DFT results

We ran PET-MAD-S 1.6 (machine-learned potential) on Nb5TiN6 in P-6m2, no. 187 and found that its heat of formation is -1.44 eV/atom.

When BaCaHf2O6 in P4/mmm is calculated with SevenNet-0 (machine-learned potential), the heat of formation is -3.36 eV/atom.

When greenockite (cadmium sulphide) (under biaxial strain of -0.8% in the (0001) plane) is calculated with GGA-PBE (remark: doubtful), the mean high-frequency relative permittivity is 6.105 and the polarization-averaged long-wavelength refractive index is 2.471. In experiments on unstrained CdS (P63mc), the electronic permittivity is 5.32 and the refractive index is 2.6 (at 500 nm, 298 K).

When IrRb2F6 in P-3m1, no. 164 is calculated with GGA-PBEsol, the electronic density of states near the Fermi level (within about 0.2 eV) is 0.808 states/eV per atom, the spin polarization around the Fermi energy is -98.99 % and the max. atomic spin moment ms is 0.687 μB.

We ran GGA-PBEsol on InAlSe3 in R-3 (remark: doubtful: the gap is so narrow that the bands may be crossed or inverted) and found that its calculated band-gap energy is 0.13 eV.

When ScGe2SbTe5 in P3m1, no. 156 is calculated with r²SCAN+rVV10, the V/N is 28.9 Å³ per atom.

When GaIn5P6 in Cm, no. 8 is calculated with PET-MAD-S 1.6 (machine-learned potential), the min. optical phonon freq. at Γ (imag. as negative) is 57.14 cm-1.

When hafnium monocarbide in R3m, no. 160 is calculated with PET-MAD-S 1.6 (machine-learned potential), the V/N is 15.8 Å³ per atom.

We ran GGA-PBEsol on germanium(IV) sulfide in P6222, no. 180 (at the lattice parameters of SiS2) and found that its mean nearest-neighbour distance is 2.195 Å and its average of the 4 shortest interatomic distances from the Ge site is 2.195 Å.

We ran GGA-PBEsol on CuNi2Co in Cmmm, no. 65 and found that its magnetization M is 0.72 μB/atom.

When Zr3Hf2N5 in R-3m, no. 166 (under biaxial strain of -1.5% in the (0001) plane) is calculated with GGA-PBE, the V/N is 11.7 Å³ per atom.

We ran r²SCAN+D3(BJ) on zinc diiodide in P42/nmc, no. 137 and found that its density is 4.893 g cm⁻³, its mean nearest-neighbour distance is 2.622 Å, its unit-cell edge length a is 4.152 Å, its cell parameter along the c axis is 12.57 Å and its average of the 4 shortest interatomic distances from the Zn site is 2.622 Å. Experimentally, it has a = 4.338, c = 11.788 Å (HgI2 type (C13), tetragonal, 298 K). Experimentally, ZnI2 (cubic) has a density of 4.666 g/cm³ (287.35 K).

We ran GW (G0W0 from PBEsol) on B1 lead(II) telluride and found that its calculated direct gap Eg,dir is 1.053 eV. When PbTe (Fm-3m) is measured, the smallest direct gap is 0.32 eV (rocksalt, 300 K).

We ran PET-OMat-S (machine-learned potential) on TiSnPb2O6 in Pmm2, no. 25 and found that its V/N is 14.8 Å³ per atom.

When GaIn3N4 in Pm, no. 6 (under biaxial strain of -1% in the (010) plane) is calculated with GGA-PBEsol, the maximum distance from N to its first-shell neighbors is 2.175 Å and the out-of-plane strain ε⊥ for the (010) orientation is 0.886 %.

We ran MACE-MPA-0 (machine-learned potential) on post-perovskite magnesium metagermanate in Cmcm, no. 63 and found that its V/N is 9.4 Å³ per atom. Measurements on MgGeO3 (C2/c) find a volume of 10.88 Å³/atom (293 K, diffraction).

We ran PBE+D3(BJ) on tin(IV) sulfide in Fd-3m, no. 227 and found that its V/N is 23.1 Å³ per atom.

We ran LDA on PdCo3Fe4 in Im-3m, no. 229 (uniaxial ε_[111] = +3%, ε⊥ = 0) and found that its magnetization M is 2.03 μB/atom.

We ran MACE-MPA-0 (machine-learned potential) on a sheet of HfSnS4 and found that its mean in-plane stiffness (2D Young's modulus) is 64.75 N/m.

We ran LDA on cesium silver bismuth chloride double perovskite and found that its average electron effective mass is 0.36 m₀.

We ran revTPSS on BiPtMn in P42/mmc, no. 131 and found that its calculated band-gap energy is 0.00 eV.

When WPbSi2O8 in Pmmm is calculated with GGA-PBE, the V/N is 10.9 Å³ per atom.

When Ru3Re in P63/mmc, no. 194 (under biaxial strain of +2.25% in the (10-10) plane) is calculated with GGA-PBEsol, the cell parameter along the c axis is 4.379 Å, the density is 14.50 g cm⁻³, the mean nearest-neighbour distance is 2.685 Å, the minimum first-shell coordination distance d_min of Ru is 2.683 Å, the maximum distance from Ru to its first-shell neighbors is 2.783 Å and the out-of-plane strain ε⊥ for the (10-10) orientation is -1.391 %.

When LiNiLa2Sb4 in P-4m2, no. 115 is calculated with r²SCAN, the heat of formation is -0.94 eV/atom.